Simulation summary

Compound & Space group & Case & Method & Remark & Result & experiment \\
\hline
rock-salt gallium telluride & Fm-3m, No. 225 & ε_biax = +0.75% in the (001) plane & PET-MAD-S 1.6 (machine-learned potential) & - & volume 25.4 A^3/atom & unstrained GaTe (C2/m): volume = 29.94 Å³/atom (diffraction) \\
InGeCrF6 & P3, No. 143 & ε_[11-20] = +0.75%, uniaxial & TPSSh & - & magnetic moment per atom 0.33 μ_B/atom & - \\
RhPtAl2 & Cmmm, No. 65 & - & DFT-PBEsol & - & min. optical phonon freq. at Γ (imag. as negative) 50.60 cm⁻¹ & - \\
In4GaN5 & Imm2, No. 44 & - & hybrid DFT (HSE06) & - & calculated min. direct gap 0.806 eV & Ga0.2In0.8N (alloy, P63mc): band gap = 0.98 eV (film, 10 K, photoluminescence) \\
FeTaTeSe2 & Pm, No. 6 & - & DFT (LDA) & not the ground state & DOS within ~0.4 eV of E_F 0.674 states/eV per atom; near-E_F spin polarization -30.95 %; maximum local spin moment 2.338 Bohr magnetons & - \\
Cs2K2Mg4SbAs3 & I4mm, No. 107 & +1.5% biaxial strain in (001), no Poisson relaxation & DFT-PBEsol & - & strain energy per atom 2.643 meV/atom; average in-plane stress (tensile positive) 0.910 GPa & - \\
Co2NiGe2 & R3m & - & DFT-PBEsol & - & volume 11.7 A^3/atom & - \\
Cd2OSe & I-42d, No. 122 & - & PET-OMat-S (machine-learned potential) & - & volume 22.5 A^3/atom & - \\
B-Nb2O5 & C2/c & - & sX-LDA & - & calculated min. direct gap 4.087 eV & Nb2O5 (orthorhombic T-phase, Pbam): band gap = 3.42 eV (powder, UV-vis spectroscopy) \\
MgLaPd2 & R-3m, No. 166 & - & DFT (LDA) & - & heat of formation -0.72 eV/atom & - \\
Sr2ScTaO6 & P4/mmm, No. 123 & - & MACE-MPA-0 (machine-learned potential) & - & C44 86.05 GPa; ν_H 0.240; longitudinal sound velocity v_l (polycrystalline) 6.764 km/s; transverse elastic wave velocity in the polycrystal 3.958 km/s; Debye temperature from elastic constants 546.7 K & - \\
Nb2WMo & P4/mmm, No. 123 & - & DFT (r2SCAN) & - & volume 16.8 A^3/atom & - \\
Al4N3P & P-43m, No. 215 & ε_biax = +1.5% in the (001) plane & PET-MAD-S 1.6 (machine-learned potential) & - & strain energy per atom 4.515 meV/atom; average in-plane stress (tensile positive) 3.726 GPa & - \\
CaNiSi3 & I4mm & - & DFT (r2SCAN) & - & heat of formation -0.49 eV/atom & - \\
W2Ru2CuAl3 & P4mm, No. 99 & - & hybrid DFT (HSE06) & - & DOS within ~0.2 eV of E_F 0.521 states/eV per atom & - \\
Mn2CoAl3 & P4/mmm, No. 123 & - & WC & - & magnetic moment per atom 0.78 μ_B/atom & - \\
TaP (tantalum phosphide) & I4_1md, No. 109 & ε_[001] = -3.6%, uniaxial & DFT (r2SCAN) & - & volume 15.5 A^3/atom & - \\
MgP2O6 (magnesium metaphosphate) & C2/m, No. 12 & - & r2SCAN+D3(BJ) & - & min. optical phonon freq. at Γ (imag. as negative) -281.9 cm⁻¹; ⟨ε_∞⟩ 2.720; static refractive index n(0) averaged over directions 1.649 & MgP2O6 (amorphous): refractive index = 1.4974 (at 546.06 nm, melt-quenched glass) \\
Y2S3 & R-3 & on the lattice of Sc2S3 & DFT-PBEsol & - & calculated min. direct gap 1.986 eV & unstrained Y2S3 (monoclinic, P21/m): band gap = 2.58 eV \\
InAlSTe & Pm, No. 6 & ε_biax = +1% in the (001) plane & DFT-PBEsol & - & distance from aluminum to the furthest atom in its first coordination sphere 2.717 angstrom; strain along the (001) plane normal -0.455 % & - \\
IrIn6 & P4/mmm, No. 123 & - & DFT (r2SCAN) & - & unit cell dimension a 4.591 angstrom; lattice parameter c 7.987 angstrom; crystallographic density D_x 8.692 g/cm^3; avg. NN distance r_NN 2.903 angstrom; minimum first-shell distance around In 2.765 angstrom; distance from indium to the furthest atom in its first coordination sphere 3.358 angstrom & - \\
LaIr & R-3m & - & HSEsol & - & DOS within ~0.2 eV of E_F 0.522 states/eV per atom & - \\
Cu4Zn2SiGeS8 & Pm & - & DFT (r2SCAN) & - & hole effective mass m_h* harmonically averaged over directions 0.659 m0 & - \\
Y2RuPdZn & Imm2, No. 44 & - & r2SCAN+rVV10 & - & heat of formation -0.61 eV/atom & - \\
Mg2SnSiP4 & I-4, No. 82 & - & hybrid DFT (HSE06) & - & calculated VBM–CBM gap 2.36 eV & - \\
MgYFe4 & F-43m, No. 216 & - & PBEsol+DMFT & - & maximum PM-phase persistent d-shell moment 1.719 Bohr magnetons; largest unscreened (instantaneous) d-shell local moment 2.335 Bohr magnetons; m*/m_band 4.000 & - \\
La4C3 & I-43d & - & SevenNet-l3i5 (machine-learned potential) & - & volume 20.7 A^3/atom & - \\
beta-Ga2O3 & C2/m & -1.2% biaxial strain in the (100) plane & DFT (r2SCAN) & without LO-TO splitting & highest-frequency Γ mode without LO–TO splitting 774 cm⁻¹ & unstrained Ga2O3 (β, C2/m): highest zone-centre phonon = 772 cm⁻¹ (298 K, Ag(10), highest Raman-active mode) \\
CaAu4ZnIn & I-4m2 & - & hybrid DFT (HSE06) & - & C33 157.1 GPa; C44 11.22 GPa; ν_H 0.401; longitudinal sound velocity v_l (polycrystalline) 3.135 km/s; transverse elastic wave velocity in the polycrystal 1.272 km/s; Debye temperature from elastic constants 159.0 K & - \\
Hf2ZrSnSe8 & C2/m, No. 12 & - & rVV10 & - & volume 26.4 A^3/atom & - \\
SrCu2SiTe4 & I222, No. 23 & - & hybrid DFT (HSE06) & - & volume 29.7 A^3/atom & - \\
Ga2AlPAs2 & I-4m2, No. 119 & ε_biax = +0.8% in the (001) plane & DFT (r2SCAN) & without LO-TO splitting & highest-frequency Γ mode without LO–TO splitting 391 cm⁻¹ & - \\